Simulation summary

HISS gives a 2D sheet of ZrSSe (P2/m, #10) (N = 2 layers) a computed smallest direct gap of 1.709 eV and a hole mass (harmonic mean over directions) of 0.226 m_e. HISS predicts that the (11-20) surface of Pb₃MgS₄ (R-3m, #166) (slab thickness = 4.0 Å) has a computed smallest direct gap of 3.419 eV. HSE06 gives the (010) surface of CdNaAs (Pnma, #62) (slab thickness = 8.9 Å) a computed smallest direct gap of 0.682 eV. PBEsol gives the (110) surface of Sn4SeTe3 (P2/c) (11.1 Å film) a computed smallest direct gap of 0.394 eV. HSE06 predicts that the (010) surface of Tl₃Fr₂I₅ (C2/m, #12) (slab thickness = 7.6 Å) has a computed smallest direct gap of 3.317 eV. HSE06 predicts that FrZnI3 (Cmc21) has a computed smallest direct gap of 4.112 eV. HSE06 predicts that the (001) surface of TiSe₂ (Fd-3m, #227) (slab thickness = 12.6 Å) has a computed smallest direct gap of 0.237 eV. In experiments on TiSe2 (P-3c1), the band gap is 0.15 eV (film, 1 layer, 10 K, ARPES). HSE06 predicts that the (100) surface of orthorhombic antiperovskite Ba₃GeO (slab thickness = 3.8 Å) has a computed smallest direct gap of 0.190 eV. In the lab, Ba3GeO (Pnma) shows an optical gap of 0.58 eV (at an unstated temperature, by diffuse reflectance, on a polycrystal). HISS predicts that the (010) surface of Y4AlCl5 (C2/m) (7.5 Å film) has a computed smallest direct gap of 0.389 eV. sX-LDA gives the (100) surface of Al₂In₃P₃As₂ (Imm2, #44) (slab thickness = 8.2 Å) a computed smallest direct gap of 1.573 eV. HSE06 predicts that the (010) surface of Ga2Al3PAs4 (Imm2) (8.0 Å film) has a computed smallest direct gap of 2.240 eV. HSE03 gives the (010) surface of HfGeN₂O (Cc, #9) (slab thickness = 6.2 Å) (remark: doubtful: the cells may differ in a second way, such as a distortion that only some of them made, so their differences needn't come from the stated change) a computed smallest direct gap of 2.894 eV. sX-LDA predicts that the (0001) surface of AcAt₃ (P6₃/m, #176) (slab thickness = 4.9 Å) has a computed smallest direct gap of 3.810 eV. HSEsol predicts that ZnHg₂Cd₂S₅ (I-4m2, #119) has a computed smallest direct gap of 1.375 eV. vdW-DF3-opt2 gives MgZrNi2Bi2 (I-42d) a computed smallest direct gap of 0.151 eV. r2SCAN-L predicts that a sheet of NbSe2IBr (P-1) (1 layer) has a computed smallest direct gap of 1.318 eV.